DFT results

When unstrained GaFe3 (Fm-3m) is measured, the ordered moment is 1.7 μB (for Fe). L12 GaFe$_3$ (shear strain of +1.5% between the [001] and [110] directions) was studied in r2SCAN+rVV10, where its density of states within about 0.2 eV of the Fermi energy equals 0.389 states/eV per atom, its average Fermi velocity equals 3.566 10⁵ m/s, its spin polarisation near the Fermi level equals -46.17 %, its maximum local spin moment equals 2.542 μB, its E(ε) − E(0) equals 1.132 meV atom⁻¹ and its stress in shear equals 2.045 GPa.
Within r2SCAN+SOC, monoclinic Nb$_3$Si$_5$As (C2) (keeping the Nb$_3$Ge$_5$As lattice) is found to have a density of states within about 0.2 eV of the Fermi energy of 0.294 states/eV per atom.
Within DFT-PBEsol, hexagonal CuHg (P$\bar{6}$m2) is found to have a density of states within about 0.2 eV of the Fermi energy of 0.308 states/eV per atom, a Hill-averaged shear modulus G$_H$ of 27.04 GPa, a Young's modulus E in the Hill approximation of 74.62 GPa, a C11 of 113.6 GPa, a C12 of 83.93 GPa and a C13 of 102.4 GPa.
tetragonal Al$_5$Ir$_4$Mo (P4/mmm) was studied in optB88-vdW, where its density of states within about 0.2 eV of the Fermi energy equals 0.454 states/eV per atom.